We ran DFT (r2SCAN) on Ga4GeHfO14Si2 (Cm) (remark: doubtful) and found that its hole mass (harmonic mean over directions) is 1.995 m_e. When Co3Pd (Imm2) is calculated with DFT (r2SCAN), the magnetic moment is 1.46 μB per atom. We ran PET-OMat-S (machine-learned potential) on Cu2NbZr (Amm2) and found that its volume is 16.3 Å³ per atom. When GaAl3N4 (P-43m) (+1.6% biaxial strain in the (001) plane) is calculated with PET-OMat-S (machine-learned potential), the volume is 11.1 Å³ per atom. We ran MACE-MPA-0 (machine-learned potential) on HgSe2Sn (R-3m) and found that its volume is 25.9 Å³ per atom. When Mo2S3Se (P3m1) (at 1.5 GPa) is calculated with GFN1-xTB (tight binding) (remark: doubtful: it relaxed to a cell whose proportions differ from the given one's by over 8%), the volume is 17.9 Å³ per atom. We ran PBE+U on Cd3CrO6Zn (Cc) and found that its lattice constant a is 8.894 Å, its lattice constant b is 9.521 Å, its lattice constant c is 6.764 Å and its β of the conventional cell is 93.80 °. We ran DFT (r2SCAN) on SnSrTi2O6 (Amm2) and found that its volume is 12.4 Å³ per atom. When Bi2Cl8Hg3S2 (C2/m) is measured, the volume is 26.40 Å³/atom (293 K, diffraction). When Bi2Cl8Hg3S2 (C2/m) is calculated with DFT-LDA, the volume is 24.0 Å³ per atom. When BaO3Ti (Amm2) (+3% (001) biaxial strain) is calculated with DFT (PBEsol) (remark: doubtful), the energy relative to the unstrained cell is 22.27 meV/atom. We ran TPSS on Bi-IV (+3.6% [010]/[100] shear strain) (remark: doubtful: the k-mesh, or the interpolation on it, may be too coarse) and found that its density of states within about 0.2 eV of the Fermi level is 0.551 states/eV per atom. When PdNiSi2 (P4mm) (at 4.5 GPa) is calculated with DFT (PBEsol), the lowest optical phonon at the zone centre (negative if imaginary) is 160.9 cm⁻¹. When Au2Pb (Fd-3m) is calculated with PET-MAD-S 1.6 (machine-learned potential), the shear modulus (Hill average) is 12.24 GPa, the Young's modulus (Hill average) is 35.09 GPa, the elastic constant C11 is 99.20 GPa, the elastic constant C12 is 82.28 GPa, the elastic constant C44 is 15.68 GPa and the Poisson's ratio (Hill average) is 0.433. We ran DFT (r2SCAN) on ferroelectric LiO3Ta (R3c) (+0.75% [11-20] uniaxial strain) (remark: doubtful) and found that its hole mass (harmonic mean over directions) is 2.160 m_e. Experiment gives HfC (Fm-3m) a bulk modulus of 242 GPa (B1 NaCl, 298 K). When rock-salt HfC (Fm-3m) is calculated with AM05, the bulk modulus is 258 GPa. When InO6Pb2Re (Fm-3m) is calculated with SevenNet-l3i5 (machine-learned potential), the lowest optical phonon at the zone centre (negative if imaginary) is -147.0 cm⁻¹. We ran MACE-MPA-0 (machine-learned potential) on cubic BaBiO3 (Fm-3m) (remark: doubtful: this method may have relaxed the cell to another structure than the given one) and found that its energy relative to the C2/m structure is 20.86 meV/atom. We ran DFT-LDA on Ge3Pb (P-4m2) and found that its formation energy is 0.19 eV per atom. We ran vdW-DF-C09 on Cd4HgS5 (Cm) and found that its hole mass (harmonic mean over directions) is 0.234 m_e. We ran DFT (PBE) on SnSiO4 (Cmmm) (+1.5% biaxial strain in the (001) plane) and found that its lowest optical phonon at the zone centre (negative if imaginary) is 148.7 cm⁻¹ and its mean electronic relative permittivity is 4.231. When Ni3Pd3Sn2 (Pmm2) is calculated with DFT (PBE), the volume is 15.2 Å³ per atom. When O5SnW (I4mm) is calculated with DFT (r2SCAN), the lattice constant a is 5.298 Å, the lattice constant c is 9.294 Å, the density is 4.871 g/cm³ and the mean distance to the nearest neighbour is 1.860 Å. We ran PBE+U on GeO8SiZr2 (Cmm2) (keeping the HfZr2SiO8 lattice) and found that its hole mass (harmonic mean over directions) is 2.299 m_e. We ran DFT-LDA on Mg2AsI (R3m) (-3% biaxial strain in the (0001) plane) (remark: without LO-TO splitting) and found that its highest zone-center phonon is 371 cm⁻¹.